compound; space group; case; functional; remark; volume [Å³ per atom]; lab value
La2Sc2HfZrPt4; C222; -; PBEsol; -; 22.4; -
CsGaSe3; Cc; -; r²SCAN; -; 34.2; CsGaSe3 (P21/c): volume = 32.34 Å³/atom (diffraction)
AuAgS; C2/c, no. 15; -; rev-vdW-DF2; -; 22.5; -
AuMgP; P63/mmc, no. 194; at 12 GPa; PBEsol; -; 15.9; -
Cu2RuO5; I4mm, no. 107; biaxially strained by -1.6% in the (001) plane; rev-vdW-DF2; -; 16.5; -
TiIr; P4/mmm; -0.8% uniaxial strain along [001]; PBEsol; -; 14.6; unstrained TiIr (P4/mmm): volume = 15.21 Å³/atom (diffraction)
beta-gallium(II) selenide; -; -1% [0001] uniaxial strain; SevenNet-0+D3(BJ) (machine-learned potential); -; 24.6; unstrained GaSe (P63/mmc): volume = 24.13 Å³/atom (diffraction)
Hg4Zn3Se2Te5; R3m; -; Stillinger-Weber (force field); -; 29.6; -
MnZnY2O6; C2/m, no. 12; ISPIN = 1; r²SCAN; -; 11.0; -
PdMn; P4/mmm, no. 123; -; OFR2; not the ground state; 14.6; volume = 14.84 Å³/atom (diffraction)
Zn2WHf5; I4/mmm, no. 139; -; HSE06; -; 19.5; -
AlTiO3; R-3, no. 148; -; PBEsol; -; 9.5; -
Ni6CoFe; P4/mmm, no. 123; -; HSE06; -; 11.2; -
Pu2O3 (plutonium(III) oxide); P-3m1, no. 164; +1.2% [11-20] uniaxial strain; MACE-MPA-0 (machine-learned potential); -; 14.8; unstrained Pu2O3 (P-3m1): volume = 15.21 Å³/atom (diffraction)
B2SbAs; P-4m2, no. 115; -; LDA; -; 15.4; -
NbTaNa2O6; Imm2, no. 44; -; MACE-MPA-0 (machine-learned potential); -; 12.9; -
AlTlIr4Mn2; P4/mmm, no. 123; -; PBEsol; not the ground state; 14.4; -
Sc3Ca2O6; C2/m, no. 12; -; r2SCAN+D3(BJ)-ATM; -; 12.7; -
Zr2Hf2C3O; R-3m, no. 166; -; PBEsol; -; 12.3; -
Ni2Pd2TiHf2Sb4; Pm, no. 6; at 8 GPa; r²SCAN; -; 18.0; -
RuNaS3; R-3, no. 148; -; r²SCAN; -; 20.9; -
Al7N5P2; R3m, no. 160; -; PBEsol; -; 12.7; -
Ti3V2C3N2; I4/mmm; -; HSE06; -; 9.2; -
In4As3; R-3m; at 4 GPa; PET-OMat-S (machine-learned potential); -; 23.4; -
TaCa2O3; Immm, no. 71; at 8 GPa; r²SCAN; -; 11.8; -
Pb2SrBa3O6; P-3m1, no. 164; -; SevenNet-0 (machine-learned potential); -; 21.3; -
AgInSe2 (silver indium diselenide); P3m1, no. 156; -; PBEsol; -; 27.6; AgInSe2 (I-42d): volume = 27.00 Å³/atom (diffraction)
VPO5; P42/mbc; +1% uniaxial strain along [001]; r²SCAN; -; 12.8; unstrained VPO5 (Pnma): volume = 11.87 Å³/atom (diffraction)
Al7Co2Nb2Ta; Cm, no. 8; -; vdW-DF3-opt1; -; 14.8; -
GaInCdGeN4; I-4, no. 82; -2% [100] uniaxial strain; MS0; -; 13.1; -
Nb3ZrSe8; R-3m, no. 166; -; r2SCAN+rVV10; -; 23.5; -
Cd4MgS4Te; R3m, no. 160; +1.2% [0001] uniaxial strain; HISS; -; 26.4; -